Task: estimate the PBEsol result for rhombohedral BaSrZr2O6 (R3m) (remark: doubtful).
Answer: effective mass of electrons 0.58 m_e

Task: estimate the r²SCAN result for cubic Cr3Si (Pm-3n).
Answer: mean density of states in a window of roughly ±0.2 eV centred on E_F 0.649 states/eV per atom

Task: estimate the PBE result for rhombohedral ScAlO3 (R32) (-1% equibiaxial strain in (0001)).
Answer: V/N 10.2 Å³ per atom
When unstrained ScAlO3 (Pnma) is measured, the volume is 9.30 Å³/atom (293 K, diffraction).

Task: estimate the r²SCAN result for alpha-NbPd3 (-1.6% equibiaxial strain in (100)).
Answer: V/N 15.1 Å³ per atom
In experiments on unstrained NbPd3 (I4/mmm), the volume is 14.90 Å³/atom (diffraction).

Task: estimate the PBE result for trigonal InAl2P3 (P3m1) (uniaxial [1-100] strain of +2%, laterally clamped) (remark: without LO-TO splitting).
Answer: ω_max(Γ) 421 cm-1

Task: estimate the PBE+rVV10L result for monoclinic Sn3GeO8 (C2/m).
Answer: calculated band gap 0.68 eV

Task: estimate the PW91 result for CaAu2Si2 (I4/mmm) (at 6 GPa).
Answer: mean density of states in a window of roughly ±0.2 eV centred on E_F 0.255 states/eV per atom

Q: What does PBEsol give for orthorhombic Fe5Co4Ni (Cmmm) (+1.6% equibiaxial strain in (001))?
A: The a-axis lattice constant is 4.004 Å, the b lattice parameter is 19.99 Å, the lattice parameter c is 2.759 Å, the mass density is 8.627 g/cm^3, the mean NN distance is 2.423 Å and the min. Fe–1NN distance is 2.420 Å.

Q: What does PBE give for hexagonal Dy2Co3Zn3Ge3 (P-62m)?
A: The E_form is -0.36 eV per atom.

Task: estimate the PBE result for orthorhombic Ag3In3Sn2 (Pmm2).
Answer: E_form 0.08 eV per atom

Q: What does PBE give for tetragonal TlInClBr (P4mm) (under uniaxial strain of +2% in the [001] direction)?
A: The hole conductivity effective mass (directional harmonic mean) is 0.473 m_e, the elastic strain energy is 0.562 meV/atom and the uniaxial stress (tension positive) is 0.283 GPa.

Task: estimate the r²SCAN result for monoclinic Nb4S3Te5 (Pm).
Answer: mean density of states in a window of roughly ±0.4 eV centred on E_F 0.533 states/eV per atom

Task: estimate the LDA result for orthorhombic Ni2GaBi (Pmc21) (under uniaxial strain of -1.2% in the [001] direction).
Answer: calculated band gap 0.00 eV

Q: What does PET-OMat-S (machine-learned potential) give for Rb2FCl (Pma2) (-0.5% uniaxial strain along [100])?
A: The V/N is 33.1 Å³ per atom.

Q: What does PBE give for Al7P3Sb4 (Imm2)?
A: The effective mass of electrons is 0.22 m_e.

Task: estimate the PBEsol result for cubic NiGe (F-43m).
Answer: E_form 0.31 eV per atom

Task: estimate the PBE result for monoclinic Li4YTaO6 (C2) (under uniaxial strain of +0.8% in the [100] direction).
Answer: calculated E_g (direct) 4.095 eV

Q: What does PET-OMat-S (machine-learned potential) give for hexagonal CsLaTi2S6 (P-6m2)?
A: The V/N is 22.4 Å³ per atom.

Q: What does PBEsol give for B1 YAs (under uniaxial strain of -0.75% in the [001] direction)?
A: The mass density is 5.771 g/cm^3, the mean NN distance is 2.851 Å, the min. As–1NN distance is 2.851 Å, the first-shell As bond distance (max.) is 2.875 Å and the strain averaged over the two transverse directions is 0.080 %.
Measurements on unstrained YAs (Fm-3m) find a density of 5.59 g/cm³ (298 K).

Task: estimate the PBEsol result for trigonal HfTi2N3 (P-3m1).
Answer: V/N 10.0 Å³ per atom

Task: estimate the HSE06@PBE result for cubic Cs3Sb (Fm-3m) (under uniaxial strain of +2.4% in the [110] direction).
Answer: calculated band gap 1.43 eV
In the lab, unstrained Cs3Sb (DO3, Fm-3m) shows a band gap of 1.6 eV.

Q: What does HSE06@PBE give for hexagonal In2SeS (P-6m2)?
A: The calculated band gap is 1.17 eV.

Q: What does PBE give for orthorhombic AuCuSn8 (C222) (+1% equibiaxial strain in (001))?
A: The a-axis lattice constant is 6.713 Å, the b lattice parameter is 11.82 Å, the lattice parameter c is 6.479 Å, the mass density is 7.817 g/cm^3, the mean NN distance is 2.829 Å and the min. Au–1NN distance is 2.911 Å.

Q: What does PBEsol give for monoclinic BaSrTi2O6 (Pm) (+0.8% equibiaxial strain in (100)) (remark: doubtful)?
A: The hole conductivity effective mass (directional harmonic mean) is 1.178 m_e.

Task: estimate the PBEsol result for orthorhombic AuCu2Cl3 (Cmc21).
Answer: E_form -0.28 eV per atom

Q: What does rVV10 give for In5SbSe2Te7 (P3m1)?
A: The V/N is 31.2 Å³ per atom.

Task: estimate the MEAM (force field) result for 33R-SiC (R3m) (-3% uniaxial strain along [11-20]).
Answer: elastic strain energy 10.73 meV/atom and uniaxial stress (tension positive) -11.07 GPa

Q: What does r²SCAN give for rutile MgF2 (P42/mnm)?
A: The V/N is 10.8 Å³ per atom.
In experiments on MgF2 (P42/mnm), the volume is 10.87 Å³/atom (diffraction).

Q: What does LAK give for tetragonal SnHgSeTe (P4/mmm)?
A: The mean density of states in a window of roughly ±0.2 eV centred on E_F is 0.224 states/eV per atom and the mean magnitude of the group velocity on the Fermi surface is 8.788 10⁵ m/s.

Task: estimate the optB88-vdW result for hexagonal HfCd2 (P63/mmc).
Answer: V/N 20.6 Å³ per atom

Q: What does MACE-MPA-0 (machine-learned potential) give for rhombohedral Mo4Co3 (R3) (at 10 GPa)?
A: The V/N is 12.8 Å³ per atom.

Task: estimate the PBEsol result for anti-Ruddlesden-Popper Ca4Sb2O (-1% equibiaxial strain in (001)).
Answer: V/N 24.6 Å³ per atom
When unstrained Ca4Sb2O (I4/mmm) is measured, the volume is 25.53 Å³/atom (diffraction).